Simulation summary

natrotantite (Na2Ta4O11) was studied in optB86b-vdW, where its E_form equals -2.9 eV atom⁻¹.
As measured, Tm2ZnS4 (Pnma) has a = 13.308, b = 7.769, c = 6.285 Å (diffraction, on the paper's own axes). Within r²SCAN, olivine Tm2ZnS4 is found to have a lattice constant a of 13.311 Å, a b lattice parameter of 7.748 Å and a lattice constant c of 6.253 Å.
In the lab, LiTi2O4 (Fd-3m) shows a Debye temperature of 657 K (normal spinel, ceramic, calorimetric, specific heat). spinel LiTi2O4 (space group Fd-3m) was studied in PBEsol, where its sound velocity, longitudinal equals 7.82 km s⁻¹, its v_T equals 4.28 km s⁻¹ and its Debye temp. equals 648 K.
Tl4Nb2S11 (space group P-1) (on the r2SCAN+rVV10 structure) was studied in r2SCANh, where its calculated energy gap equals 1.9 eV.
Within PBE, CsGdZnTe3 (space group Cmcm) is found to have a spin moment of gadolinium of 6.89 Bohr magnetons.
When YbS (Fm-3m) is measured, the zone-centre LO phonon is 276 cm⁻¹ (77 K, IR). rock-salt YbS (space group Fm-3m) was studied in HSE06, where its highest Γ-point phonon frequency including LO-TO splitting equals 266 cm⁻¹ and its ω_LO(q → 0) equals 266 cm⁻¹.
Within HSE06, PbCl2-type ThS2 (space group Pnma) is found to have a calculated direct band gap of 1.80 eV.
Within HSE06, Li2SO4·H2O (space group P21) is found to have a calculated energy gap of 7.6 eV.
When Cu2CoSnS4 (I-42m) is measured, a = 5.399 Å (tetragonal). Cu2CoSnS4 (space group I-42m) was studied in LDA, where its lattice constant a equals 5.262 Å and its lattice constant c equals 10.353 Å.
Within vdW-DF2, cubic Rb2TeI6 is found to have a lattice constant a of 12.018 Å.
In the lab, Sc (P63/mmc) shows a volume of 24.97 Å³/atom (diffraction). Within BEEF-vdW, hcp Sc is found to have a V/N of 25 A^3/atom.
As measured, AgCl (Fm-3m) has a smallest direct gap of 5.1 eV (roughly, at an unstated temperature, from the absorption edge). Within HLE17, rock-salt AgCl (space group Fm-3m) (on the r2SCAN structure) is found to have a calculated direct band gap of 4.36 eV.